Calculated properties

Heusler Pd2MnSb in Fm-3m by LDA (VWN) => density of states within about 0.2 eV of the Fermi level 0.456 states/eV per atom, mean Fermi velocity 5.194 10⁵ m/s, spin polarisation near the Fermi level -17.23 %, largest spin moment on one atom 3.887 μB; vs observed: ordered moment = 4.4 μB (for Mn, magnetic and neutron diffraction study)
LaCsS2 in R-3m, (0001)-plane biaxial strain: +3% by PBE => calculated band gap 2.54 eV
TiHf2O6 in Immm, lattice fixed to that of Hf2ZrO6 by mBJ => calculated smallest direct gap 2.819 eV
Cd3PbS2Se2 in Pm by PET-OMat-S (machine-learned potential) => formation energy -0.56 eV per atom
SnSi4C5 in Imm2 by PBEsol (remark: doubtful) => mean electronic relative permittivity 7.727, long-wavelength refractive index (mean over directions) 2.780
SnGe3Se2S2 in Pm, +3% biaxial strain in the (001) plane, other dimensions held by GLLB-SC => hole mass (harmonic mean over directions) 0.670 m_e
Ge3Si7 in R3m by PBEsol => lattice constant a 3.897 Å, lattice constant c 47.69 Å, density 3.292 g/cm³, mean distance to the nearest neighbour 2.374 Å, shortest distance from Si to its first shell of neighbours 2.350 Å, longest distance from Si to its first shell of neighbours 2.411 Å
BiYNa in I4/mmm by PBE => calculated band gap 0.00 eV
SiSn in P3m1, (0001)-plane biaxial strain: -0.5% by HSE06 => calculated smallest direct gap 0.881 eV
In5As4Sb in R3m by PBE => volume 31.0 Å³ per atom
ReMoS2Se2 in P-6m2, (0001)-plane biaxial strain: +0.5% by PBE => density of states within about 0.2 eV of the Fermi level 0.518 states/eV per atom
NiCr3O6 in R3, lattice fixed to that of Ti3NiO6 by PBE (remark: doubtful) => density of states within about 0.2 eV of the Fermi level 0.590 states/eV per atom, spin polarisation near the Fermi level 99.89 %
Mg3Zn5O8 in Pm, +2% uniaxial strain along [001] by PW91 => hole mass (harmonic mean over directions) 0.746 m_e
LaPd2Sb2 in P4/nmm, +0.5% biaxial strain in the (100) plane by PBEsol => volume 22.3 Å³ per atom
Ga2PAs in P3m1, lattice fixed to that of Al2PAs by PBE => calculated smallest direct gap 0.717 eV; vs observed: GaP0.5As0.5 (alloy, F-43m): smallest direct gap = 2.04 eV (polycrystal, 1e+17 carriers per cm³, 300 K, electroreflectance)
GeSi3O8 in Pmmm, +0.75% [001]/[100] shear strain by PBEsol => lowest optical phonon at the zone centre (negative if imaginary) 192.6 cm⁻¹
HfSiO4 in I4_1md, under an applied pressure of 15 GPa by revTPSS => electron effective mass 1.40 electron masses
NiPt3GeSi3 in Pm by WC => density of states within about 0.2 eV of the Fermi level 0.272 states/eV per atom
Al2CuTi in P4/mmm by PBEsol => volume 14.3 Å³ per atom
SnGeO4 in Cmmm, +1.5% strain applied along the [010] axis by rigid-ion Morse (force field) => lowest optical phonon at the zone centre (negative if imaginary) 158.0 cm⁻¹
Sc4ZnMgSe8 in F-43m by r2SCAN => calculated smallest direct gap 0.935 eV
Ti2ZrHfN4 in Cm, -1.5% strain applied along the [010] axis by PBEsol => volume 10.5 Å³ per atom
Mg3SSeTe in P3m1, +0.5% strain applied along the [11-20] axis by PBE => volume 27.9 Å³ per atom
Heusler SnCo2Ti in Fm-3m by LAK => calculated band gap 0.00 eV
GeBi2Se2Te2 in I-4m2 by PBEsol => volume 30.1 Å³ per atom
InGaN2 in P3m1 by PET-OMAD-S (machine-learned potential) => volume 13.4 Å³ per atom
SnZnS3 in P3m1, input structure in space group P3m1 by HSE06@PBE => calculated band gap 1.40 eV
GeBi2Te4 in R-3m, (0001)-plane biaxial strain: -2% by rVV10 (remark: without LO-TO splitting) => highest zone-center phonon 146 cm⁻¹; vs observed: unstrained GeBi2Te4 (R-3m): highest zone-centre phonon = 159.8 cm⁻¹ (single crystal, 4 K, Raman scattering)
NiPdLu2Ge2 in Pmmn by PBE => volume 17.9 Å³ per atom
AlRu in Pm-3m, lattice fixed to that of NiAl by PBEsol => mean distance to the nearest neighbour 2.478 Å, mean distance from the Ru site to its 8 nearest neighbours 2.478 Å
w-BN in P63mc, +3% uniaxial strain along [0001] by LDA => calculated smallest direct gap 7.469 eV; vs observed: BN (hexagonal layered, P63/mmc): smallest direct gap = 6.36 eV (film, 300 K, photocurrent excitation spectroscopy)
Zr2SiGe in Pmn21 by TPSS (remark: doubtful: it includes the strain energy of another functional's geometry) => formation energy -0.94 eV per atom